First-principles data

Compound, Symmetry, experimental value, Method, Remark, Formation enthalpy [eV atom⁻¹]
C14 HfMn2, P63/mmc, "formation enthalpy -60.9 kJ/mol (powder, high-temperature direct synthesis calorimetry)", DFT-PBEsol, -, -0.24
NbNi3, Pmmn, "formation enthalpy -127.2 kJ/mol, or -0.3296 eV/atom (powder, calorimetry)", DFT (r2SCAN), -, -0.28
normal spinel MgAl2O4, -, "formation enthalpy -2299.3 kJ/mol (spinel, 298 K)", DFT (r2SCAN), -, -3.23
L12 UAl3, -, "formation enthalpy -108 kJ/mol (L12, 298 K)", DFT-PBEsol, -, -0.06
AlN, -, "formation enthalpy -318 kJ/mol (hexagonal, 298 K)", AM05, -, -1.36
c-Hf3N4, -, -, DFT (LDA), -, -1.95
defect chalcopyrite HgGa2Se4, I-4, -, optB88-vdW, -, -0.48
sulvanite Cu3VS4, -, -, B3LYP, -, -0.77
Ti2InC MAX phase, -, -, BEEF-vdW, -, -0.64
cubic CaTiO3, -, CaTiO3 (Pnma): formation enthalpy -1660.6 kJ/mol (298 K), revPBE, -, -2.91
CeRu2Si2, I4/mmm, -, HSE06+D3, -, -1.12
orthorhombic CrB, -, formation enthalpy -75.4 kJ/mol (orthorhombic), DFT-PBE, -, -0.52
berthierite (FeSb2S4), Pnma, "formation enthalpy -256.2 kJ/mol, or -0.3793 eV/atom (298.15 K, critical compilation of equilibrium and calorimetric data)", r2SCAN+D3, D3 may have made this false, -0.37
monazite EuPO4, -, "formation enthalpy -1870 kJ/mol (powder, 298 K, oxide melt solution calorimetry)", r2SCAN+D3, -, -3.02
wurtzite MgTe, P63mc, "formation enthalpy -1.08 eV/atom (powder, tabulated experimental enthalpy)", "PET-MAD (a learned potential that was trained on r2SCAN), at its own relaxed structure and not DFT's", -, -1.08
L12 Pd3Sn, Pm-3m, -, rev-vdW-DF2, -, -0.51
L21 Cu2NiSn, -, "Cu2NiSn (alloy, Fm-3m): formation enthalpy -56.39 kJ/mol, or -0.1461 eV/atom (298 K, tin solution drop calorimetry)", DFT-PBE, -, 0.05
perovskite NaMnF3, -, -, SCAN, -, -2.92
tetragonal Ta5Si3, -, "formation enthalpy -334.7 kJ/mol (tetragonal, 298 K)", DFT (r2SCAN), -, -0.66
SrMgSnSe4, Fdd2, -, RPBE, -, -1.06
B2 YIr, Pm-3m, "formation enthalpy -132 kJ/mol (powder, direct synthesis calorimetry at 1473 K)", BEEF-vdW, -, -0.84
α-KHF2, I4/mcm, "formation enthalpy -927.8 kJ/mol (298.15 K, evaluated thermochemical table)", DFT-PBEsol, -, -2.32
Ba2Cu3O4Cl2, I4/mmm, -, PBE0, -, -1.70
Cd2SiO4, Fddd, -, DFT (r2SCAN), -, -2.07
KY(TeO3)2, Pnma, -, MS2, -, -1.97
cementite (Fe3C), -, formation enthalpy 25.1 kJ/mol (298 K), PBE+D3, -, 0.02
CsCl-type GdRh, -, "formation enthalpy -140 kJ/mol, or -0.75 eV/atom (298 K, high temperature calorimetry)", BEEF-vdW, -, -0.81
K2CuIn3Se6, C2/c, -, AM05, -, -0.73
MnGa4, Im-3m, -, vdW-DF-cx, -, -0.18
NbCo3, P6_3mc, NbCo3 (phase not stated): formation enthalpy -14.1 kcal/mol (298 K), DFT-PBEsol, -, -0.13
YAg, Pm-3m, "formation enthalpy -53.6 kJ/mol, or -0.278 eV/atom", r2SCAN+D3, -, -0.32
vulcanite CuTe, Pmmn, formation enthalpy -6 kcal/mol (298 K), "r2SCAN+rVV10, corrected for spin-orbit coupling", -, -0.07